{"formula": "Ga3Al3P4As2", "sg": "P3m1", "xc": "r2SCAN", "cell length a [angstrom]": 3.913, "unit-cell parameter c [angstrom]": 19.17}
{"formula": "MgNi2Si2", "sg": "I4/mmm", "case": "silicon-site indium, 1 out of 10", "xc": "r2SCAN", "cell length a [angstrom]": 3.835, "unit-cell parameter c [angstrom]": 9.726, "mean distance between the dopant and its 5 nearest neighbours [angstrom]": 2.523, "volumetric strain based on volume per atom [%]": 3.431}
{"formula": "Cd6SeTe5", "sg": "P1", "case": "selenium-site bromine, 1 out of 4", "xc": "r2SCAN", "cell length a [angstrom]": 4.630, "lattice parameter b [angstrom]": 7.501, "unit-cell parameter c [angstrom]": 12.19, "mean distance between the dopant and its 4 nearest neighbours [angstrom]": 2.958, "volumetric strain based on volume per atom [%]": 1.431}
{"formula": "Sr2MgIr4Ge3", "sg": "P-4m2", "case": "magnesium-site zinc, 1 out of 4", "xc": "r2SCAN", "cell length a [angstrom]": 4.238, "unit-cell parameter c [angstrom]": 10.51, "mean distance between the dopant and its 4 nearest neighbours [angstrom]": 2.511, "volumetric strain based on volume per atom [%]": -0.415}
{"formula": "AcAuAsH", "sg": "P3m1", "case": "gold-site nickel, 1 out of 8", "xc": "r2SCAN", "cell length a [angstrom]": 4.452, "unit-cell parameter c [angstrom]": 4.571, "average nearest-neighbor distance at the doped site [angstrom]": 1.620, "volumetric strain based on volume per atom [%]": -2.686}
{"formula": "YAu2Al4Si", "sg": "P4/nmm", "xc": "r2SCAN", "cell length a [angstrom]": 5.921, "unit-cell parameter c [angstrom]": 8.405}
{"formula": "La2RhPt3Si4", "sg": "C222", "case": "lanthanum-site calcium, 1 out of 6", "xc": "PBEsol", "cell length a [angstrom]": 5.899, "lattice parameter b [angstrom]": 5.968, "unit-cell parameter c [angstrom]": 9.959, "mean distance between the dopant and its 16 nearest neighbours [angstrom]": 3.221, "volumetric strain based on volume per atom [%]": -0.685}
{"formula": "Na3Mg2BiO6", "sg": "C2/m", "xc": "r2SCAN", "cell length a [angstrom]": 5.426, "lattice parameter b [angstrom]": 9.402, "unit-cell parameter c [angstrom]": 5.700}
{"formula": "Nb2Co3Al", "sg": "P6_3/mmc", "xc": "r2SCAN", "cell length a [angstrom]": 4.879, "unit-cell parameter c [angstrom]": 7.576, "crystal density [g cm⁻³]": 8.285, "mean nearest-neighbour (NN) spacing [angstrom]": 2.481, "average distance from Co to its 12 nearest neighbors [angstrom]": 2.608}
{"formula": "L12 YbAl3", "xc": "r2SCAN", "cell length a [angstrom]": 4.197, "crystal density [g cm⁻³]": 5.704, "mean nearest-neighbour (NN) spacing [angstrom]": 2.968, "shortest interatomic distance [angstrom]": 2.968, "lab value": "a = 4.204 Å (ordered Cu3Au type), density 5.683 g/cm³ (X-ray density)"}
{"formula": "jimboite (Mn3B2O6)", "case": "oxygen-site sulfur (site 1 of 2), 1 out of 24", "xc": "HSE06", "remark": "not the ground state", "cell length a [angstrom]": 4.722, "lattice parameter b [angstrom]": 5.760, "unit-cell parameter c [angstrom]": 8.758, "average nearest-neighbor distance at the doped site [angstrom]": 1.801, "volumetric strain based on volume per atom [%]": 3.269}
{"formula": "MgCN2", "sg": "R-3m", "case": "Er substituting for Mg, 1 in 16", "xc": "PBEsol", "cell length a [angstrom]": 3.286, "unit-cell parameter c [angstrom]": 14.20, "mean distance between the dopant and its 6 nearest neighbours [angstrom]": 2.369, "volumetric strain based on volume per atom [%]": 1.867}
{"formula": "Hf2N2Se", "sg": "Immm", "xc": "r2SCAN", "cell length a [angstrom]": 3.573, "lattice parameter b [angstrom]": 4.117, "unit-cell parameter c [angstrom]": 11.88, "crystal density [g cm⁻³]": 8.816, "mean nearest-neighbour (NN) spacing [angstrom]": 2.255, "shortest interatomic distance [angstrom]": 2.128}
{"formula": "S", "sg": "P3_221", "xc": "r2SCAN", "cell length a [angstrom]": 4.660, "unit-cell parameter c [angstrom]": 4.393}
{"formula": "monoclinic ZrO2", "sg": "P21/c", "case": "Bi substituting for Zr, 1 in 16", "xc": "r2SCAN", "cell length a [angstrom]": 5.174, "lattice parameter b [angstrom]": 5.245, "unit-cell parameter c [angstrom]": 5.354, "mean distance between the dopant and its 7 nearest neighbours [angstrom]": 2.268, "volumetric strain based on volume per atom [%]": 1.262}
{"formula": "Ru2Ge3", "sg": "P-4c2", "case": "germanium-site molybdenum (5-fold site), 8.33% Mo doping", "xc": "r2SCAN", "cell length a [angstrom]": 5.752, "unit-cell parameter c [angstrom]": 9.348, "mean distance between the dopant and its 2 nearest neighbours [angstrom]": 2.488, "volumetric strain based on volume per atom [%]": 1.319}
{"formula": "Ba3NiO4", "sg": "R-3c", "case": "barium-site lutetium, 1 out of 12", "xc": "r2SCAN", "cell length a [angstrom]": 7.749, "unit-cell parameter c [angstrom]": 16.55, "mean distance between the dopant and its 7 nearest neighbours [angstrom]": 2.415, "volumetric strain based on volume per atom [%]": -2.880}
{"formula": "In3Te4", "sg": "R-3m", "case": "tellurium-site iodine (3-fold site), 1 out of 16", "xc": "r2SCAN+D3(BJ)", "cell length a [angstrom]": 4.292, "unit-cell parameter c [angstrom]": 41.10, "mean distance between the dopant and its 3 nearest neighbours [angstrom]": 3.068, "volumetric strain based on volume per atom [%]": 0.951}
{"formula": "Co2HfSi2", "sg": "I4/mmm", "case": "silicon-site rhenium, 1 out of 10", "xc": "r2SCAN", "cell length a [angstrom]": 3.715, "unit-cell parameter c [angstrom]": 9.685, "mean distance between the dopant and its 5 nearest neighbours [angstrom]": 2.340, "volumetric strain based on volume per atom [%]": 2.312}
{"formula": "NbSiSe", "sg": "P4/nmm", "xc": "r2SCAN+D3(BJ)", "cell length a [angstrom]": 3.420, "unit-cell parameter c [angstrom]": 9.341}
{"formula": "Ga4AlAsSb4", "sg": "Cm", "xc": "r2SCAN", "cell length a [angstrom]": 14.17, "lattice parameter b [angstrom]": 4.286, "unit-cell parameter c [angstrom]": 10.47}
{"formula": "NaFeGe2O6", "sg": "C2/c", "xc": "r2SCAN", "remark": "not the ground state", "cell length a [angstrom]": 10.06, "lattice parameter b [angstrom]": 8.897, "unit-cell parameter c [angstrom]": 5.517, "crystal density [g cm⁻³]": 4.516, "mean nearest-neighbour (NN) spacing [angstrom]": 1.825, "lattice parameter β (conventional cell) [degrees]": 107.6, "lab value": "a = 10.008, b = 8.948, c = 5.523 Å (295 K, on the paper's own axes)"}
{"formula": "CaAuGa", "case": "(100)-oriented film, ≈8-Å-thick layer, indices in the ordered crystal's lattice basis", "xc": "PBEsol", "cell length a [angstrom]": 4.534, "lattice parameter b [angstrom]": 7.215, "mean nearest-neighbour (NN) spacing [angstrom]": 2.721, "vertical height h between the lowest and highest atoms [angstrom]": 6.740}
{"formula": "MnTe2", "sg": "Pa-3", "case": "manganese-site iron, 1 out of 8", "xc": "PBEsol", "remark": "doubtful", "cell length a [angstrom]": 6.285, "mean distance between the dopant and its 6 nearest neighbours [angstrom]": 2.567, "volumetric strain based on volume per atom [%]": -0.292}